According to GFN1-xTB (tight binding), MgPb4Se3Te2 (space group Cm, no. 8) (remark: without LO-TO splitting) has a highest phonon wavenumber at q = 0 (without LO–TO splitting) of 215 cm-1.

At the PET-MAD-S 1.6 (machine-learned potential) level, GaInBi2 (space group P3m1) shows an elastic constant C44 of 14.26 GPa, a Poisson's ratio (Voigt–Reuss–Hill average) of 0.294, a longitudinal sound velocity vl (polycrystalline) of 2.932 km/s, a speed of sound (shear waves, polycrystal) of 1.585 km/s and a Debye temperature ΘD from the average sound velocity of 160.6 K.

According to WC, SnGe3Se4 (space group C2/m) (-1% biaxial strain in the (001) plane) has a theoretical bandgap energy of 0.0 eV.

According to PBEsol, rutile SnO2 (space group P42/mnm) has a V/N of 12 A^3/atom. Experiment gives it a volume of 11.92 Å³/atom (diffraction).